Computed values

We ran r2SCAN+rVV10 on Y2CdS4 (I-4m2) and found that its formation energy is -1.92 eV per atom. We ran r2SCAN+U on tetragonal CsNiO2 (I-42d) and found that its calculated density is 5.27 g/cm^3 and its ΔE vs. competing phases is 79 meV/atom. When hexagonal TlGaO3 (P63/mmc) is calculated with r2SCANh, the computed min. direct gap is 1.83 eV, the calculated density is 8.83 g/cm^3 and the ΔE vs. competing phases is 29 meV/atom. We ran DFT-r2SCAN on orthorhombic nickel tellurite (Pnma) and found that its maximum local magnetic moment is 1.63 μB, its magnetic polarization J is 0.00 T and its energy advantage of parallel spin alignment over the best alternative arrangement is -40 meV per magnetic atom. Measurements on it find an ordered moment of 1.88 μB (for Ni, along b, 2.5 K, neutron powder diffraction). When trigonal Nd2PdGeRu2O12 (P312) is calculated with r2SCAN+rVV10, the spin-spiral energy gain over the lowest collinear state is 0.8 meV per magnetic atom, the spin-spiral rotation angle per unit length is 497 ° per nm, the spin-spiral period is 7 Å and the spin-spiral turn angle between the closest neighbors that turn, measured from collinear alignment is 82 deg. We ran r2SCAN+rVV10, quasi-harmonic to first order on tetragonal ScHg2Sn (P4/mmm) and found that its average linear CTE at 300 K (r2SCAN) is 21.8 ppm/°C, its r2SCAN Grüneisen parameter γ at 300 K is 2.60 and its αV BT (300 K, r²SCAN) is 4.88 MPa/K. When monoclinic K10MgSc8GeS20 (P2) is calculated with GW (G0W0@r2SCAN), the computed E_gap is 2.36 eV. When ScW4B (Cmcm) is calculated with DFT-r2SCAN, the formation energy is -0.11 eV per atom. We ran DFT-r2SCAN on CuIn3O6 (Ia-3) and found that its cell volume per atom is 12.3 Å³ per atom. We ran DFT-r2SCAN on the (110) surface of tetragonal Fe9Ni2Pt5 (P4/mmm) and found that its γ_surf is 2.20 J/m2. We ran r2SCAN+rVV10 on orthorhombic BaMgSb2 (Pnma) and found that its cell volume per atom is 32.4 Å³ per atom. We ran r2SCAN+U on hexagonal Co3Fe7SbO16 (P63mc) and found that its formation energy is -1.59 eV per atom. When V2NiCu (P21/m) is calculated with DFT-r2SCAN, the calculated density is 7.70 g/cm^3, the ΔE vs. competing phases is 27 meV/atom, the atomization energy per atom is 4.58 eV per atom and the density of states at the Fermi level is 0.83 per eV per atom. When monoclinic MgZr2SnO6 (Pc) is calculated with r2SCAN+rVV10, the formation energy is -3.11 eV per atom. We ran DFT-r2SCAN on monoclinic ScGaSiO5 (Cc) and found that its calculated density is 4.13 g/cm^3, its ΔE vs. competing phases is 46 meV/atom and its atomization energy per atom is 6.19 eV per atom. We ran r2SCAN+rVV10 on MgIrAs2Se6 (P21) and found that its net spin moment is 0.00 μB per atom.